{"compound": "cubic YScF6", "space_group": "Fm-3m, #225", "method": "DFT (PBEsol)", "remark": "doubtful", "electron effective mass [mₑ]": 1.94}
{"compound": "HfSSe", "system": "neutral Se_{S} (site 1 of 3) in a sheet, periodic cell with 27 atoms", "method": "DFT (PBE)", "VBM depth below vacuum [eV]": 5.91}
{"compound": "hexagonal BaLaAl2Si2", "space_group": "P6/mmm, #191", "system": "neutral Va_{Al}, periodic cell with 36 atoms", "method": "PW91", "average DOS within approximately ±0.4 eV of the Fermi level [states/eV per atom]": 0.618}
{"compound": "In3Sb3Se4S2Te3", "system": "two-dimensional crystal", "method": "DFT (LDA)", "remark": "doubtful: it includes the strain energy of another functional's geometry", "heat of formation [eV per atom]": -0.31}
{"compound": "HfTiN2", "space_group": "P4/mmm", "system": "(110) surface, 4.3 Å film", "method": "DFT (LDA)", "work function Φ [eV]": 3.02}
{"compound": "triclinic ordered Ga0.75Al0.25P0.5As0.5", "space_group": "P1, #1", "system": "Zn_{Al}, site fraction 1/4", "method": "MACE-MPA-0+D3(BJ) (machine-learned potential)", "ΔE_sub [eV]": 0.72}
{"compound": "LiCrPBr", "space_group": "P3m1", "system": "(11-20) surface, 5.3 Å film", "method": "HSEsol", "EA [eV]": 4.31}
{"compound": "Nb3CN2", "space_group": "Immm", "system": "(001) surface, 18.8 Å film", "method": "DFT (PBE)", "remark": "doubtful: it includes the strain energy of another functional's geometry", "specific surface energy [J/m²]": 1.79}
{"compound": "tetragonal ordered MgSi0.5Ge0.5As2", "space_group": "I-4, #82", "method": "DFT (PBEsol)", "heat of formation [eV per atom]": -0.26}
{"compound": "2H-silver(11-20) surface", "system": "d_slab = 5.7 Å", "method": "DFT (PBE)", "average DOS within approximately ±0.2 eV of the Fermi level [states/eV per atom]": 0.377}
{"compound": "bcc tantalum", "system": "neutral O_{i}, 32-atom supercell, elemental reference states", "method": "DFT (r2SCAN)", "energy of formation [eV]": -4.10}
{"compound": "HgSnCO", "space_group": "R3m", "system": "neutral Hg vacancy, 64-atom cell, from the pure elements", "method": "r2SCAN+D3(BJ)", "remark": "doubtful: it includes the strain energy of another functional's geometry", "energy of formation [eV]": 2.46}
{"compound": "2H-LiNbS2(10-10) surface", "system": "d_slab = 5.8 Å", "method": "DFT (PBE)", "theoretical Eg [eV]": 0.22}
{"compound": "trigonal CdZn2Se3(11-20) surface", "space_group": "P3m1, #156", "system": "d_slab = 8.1 Å", "method": "HSE06@PBE", "VBM depth below vacuum [eV]": 6.30}
{"compound": "ordered In0.5Ga0.5Se0.25S0.75", "system": "two-dimensional crystal", "method": "PBEsol+D3", "remark": "doubtful", "hole conductivity effective mass (directional harmonic mean) [mₑ]": 0.321}
{"compound": "tetragonal germanium disulfide", "space_group": "P42/nmc, #137", "system": "two-dimensional crystal, 3L", "method": "HSE06@PBE", "VBM depth below vacuum [eV]": 6.35}
{"compound": "BaPb", "space_group": "Cmcm", "system": "(100) surface, 5.3 Å film", "method": "DFT (PBE)", "average DOS within approximately ±0.2 eV of the Fermi level [states/eV per atom]": 1.423}
{"compound": "diamond-cubic germanium", "system": "Sn_{Ge}, site fraction 1/32", "method": "GFN1-xTB (tight binding)", "theoretical HOMO-LUMO energy gap ΔEHL [eV]": 0.000}
{"compound": "In4Se3S", "space_group": "P3m1", "system": "Br substituting for S, 1 in 4", "method": "PET-OMat-S+D3(BJ) (machine-learned potential)", "ΔE_sub [eV]": 0.29}
{"compound": "quartz-type germanium dioxide(0001) surface", "system": "d_slab = 5.8 Å", "method": "PET-OMAD-S (machine-learned potential)", "specific surface energy [J/m²]": 1.71}
{"compound": "tetragonal ordered AlSb0.25As0.5P0.25", "space_group": "P-42m, #111", "method": "DFT (PBE)", "electron effective mass [mₑ]": 0.17}
{"compound": "wurtzite CdS", "space_group": "P63mc", "method": "SevenNet-l3i5+D3(BJ) (machine-learned potential)", "cell volume per atom [Å³ per atom]": 25.3, "measured": "volume 25.12 Å³/atom (diffraction)"}
{"compound": "Zr3TiSe8", "space_group": "Pmm2", "system": "sheet, 1 layer", "method": "DFT (LDA)", "remark": "doubtful: it includes the strain energy of another functional's geometry", "heat of formation [eV per atom]": -1.09}
{"compound": "orthorhombic ordered W0.5Mo0.5(001) surface", "space_group": "Imma, #74", "system": "d_slab = 8.9 Å", "method": "DFT (PBEsol)", "average nearest-neighbor distance ⟨dNN⟩ [Å]": 2.653, "film thickness measured between the outermost atomic centers [Å]": 6.566, "separation of the closest pair of atoms [Å]": 2.636}
{"compound": "monoclinic In2Ga4PSb5", "space_group": "Pm, #6", "system": "Ge_{Sb} (site 2 of 5), site fraction 1/10", "method": "r2SCAN+SOC", "remark": "doubtful: it includes the strain energy of another functional's geometry", "ΔE_sub [eV]": 0.54}
{"compound": "tetragonal CuAl(110) surface", "space_group": "P4/mmm, #123", "system": "d_slab = 8.2 Å", "method": "revPBE", "average DOS within approximately ±0.2 eV of the Fermi level [states/eV per atom]": 0.384}
{"compound": "orthorhombic YScInN3", "space_group": "Imm2, #44", "system": "C_{N} (next to 1 In, 4 Sc and 1 Y), -1% equibiaxial strain parallel to (100), C doping level 16.7%", "method": "SCAN", "remark": "doubtful: the moment doesn't fit the electron count, so bands are partly filled on this k-mesh", "net spin magnetic moment per cell [Bohr magnetons]": 0.821, "max. atomic spin moment ms [Bohr magnetons]": 0.232}
{"compound": "ordered In0.5Al0.5N", "system": "(010)-oriented film, roughly 12 angstroms thick, using the ordered phase's crystallographic axes", "method": "DFT (r2SCAN)", "VBM depth below vacuum [eV]": 5.31}
{"compound": "LiH2OBr", "space_group": "Cmcm", "system": "neutral O interstitial, 40-atom cell, from the pure elements", "method": "DFT (PBE)", "energy of formation [eV]": 0.54}
{"compound": "tetragonal LaCuSb2", "space_group": "P4/nmm, #129", "system": "neutral Va_{La}, periodic cell with 32 atoms", "method": "DFT (PBEsol)", "mean radial displacement of the defect's first coordination shell (positive outward) [Å]": -0.071, "maximum change in position of a host atom [Å]": 0.189}
{"compound": "rock-salt ZrN", "space_group": "Fm-3m", "system": "(001) surface, 13.7 Å film", "method": "BLYP", "work function Φ [eV]": 2.04, "measured": "ZrN (Fm-3m): work function 3.9 eV"}
{"compound": "Si2CGe", "space_group": "P3m1", "system": "(11-20) surface, 3.5 Å film", "method": "SevenNet-0 (machine-learned potential)", "specific surface energy [J/m²]": 0.85}